Calculated properties

| crystal | symmetry | case | functional | remark | result | expt. |
|---|---|---|---|---|---|---|
| cubic double perovskite barium zinc tungstate | - | - | DFT-PBEsol | without LO-TO splitting | top zone-centre optical mode 810 cm^-1 | highest zone-centre phonon 822 cm⁻¹ (powder, Raman) |
| NiCo5Pd2 | No. 156 | (0001) biaxial strain, ε = +1.5% | EAM (force field) | - | strain energy 4.975 meV per atom; average in-plane normal stress (+ tensile, − compressive) 4.212 GPa | - |
| RuIr2NbO8 | No. 35 | (001) biaxial strain, ε = -1% | SevenNet-l3i5 (machine-learned potential) | - | strain energy 1.778 meV per atom; average in-plane normal stress (+ tensile, − compressive) -2.599 GPa | - |
| ZrSiC2 | No. 156 | - | DFT-PBEsol | - | CBM effective mass 0.65 mₑ | - |
| ordered MgIn0.5Al1.5O4 | No. 166 | (10-10) biaxial strain, ε = -3% | SevenNet-l3i5 (machine-learned potential) | - | atomic volume 10.2 A^3/atom | - |
| La2FeScO6 | No. 148 | +3% [0001] uniaxial strain | DFT-PBE | doubtful: the cells may be in different spin or electronic states, so their differences needn't come from the stated change | atomic volume 12.7 A^3/atom | - |
| La2Co17C3 | R-3m | - | DFT-PBE | - | magnetization M 0.93 μ_B/atom | - |
| Ta4WTi2C7 | No. 8 | - | AM05 | doubtful: it includes the strain energy of another functional's geometry | heat of formation -0.66 eV/atom | - |
| C11b niobium disilicide | - | - | DFT-r2SCAN | without LO-TO splitting | top zone-centre optical mode 329 cm^-1 | - |
| Hf2VS6 | C2/m | +1.2% biaxial strain in the (010) plane | PBE+D3(BJ) | - | atomic volume 20.3 A^3/atom | - |
| ordered Cd0.4Mg0.6O | No. 119 | - | DFT-r2SCAN | - | computed direct band gap 1.354 eV | - |
| KCNS | No. 57 | - | LAK | - | atomic volume 20.4 A^3/atom | volume 20.93 Å³/atom (diffraction) |
| AlCu | No. 156 | - | MACE-MPA-0 (machine-learned potential) | - | heat of formation -0.07 eV/atom | AlCu (η2, C2/m): formation enthalpy -39.9 kJ/mol |
| ordered AlP0.5As0.5 | No. 8 | - | MACE-MPA-0 (machine-learned potential) | - | heat of formation -0.56 eV/atom | - |
| La2NiAl8 | No. 123 | - | DFT-PBE | - | DOS near E_F (about ±0.4 eV) 0.402 states/eV per atom | - |
| ordered MoSe1.5Te0.5 | No. 156 | (0001) biaxial strain, ε = -1.5% | DFT (LDA) | - | harmonic mean of the directional hole effective masses 1.580 mₑ; strain energy 6.715 meV per atom; average in-plane normal stress (+ tensile, − compressive) -3.439 GPa | - |